DFT results

PBEsol run on AlGaPSb (space group P2221) finished: volume per atom = 24.3 Å^3/atom
MACE-MPA-0 (machine-learned potential) run on Ba2OTe (space group P3m1) finished: volume per atom = 40.4 Å^3/atom; vs experiment: Ba2OTe (P4/nmm): volume 31.49 Å³/atom (200 K, diffraction)
GFN1-xTB (tight binding) run on Sn2Ge3Si3 (space group Pm), +2.4% biaxial strain in the (001) plane finished: volume per atom = 25.9 Å^3/atom
PET-OMat-S (machine-learned potential) run on N8SiZr5 (space group I-4) finished: volume per atom = 13.7 Å^3/atom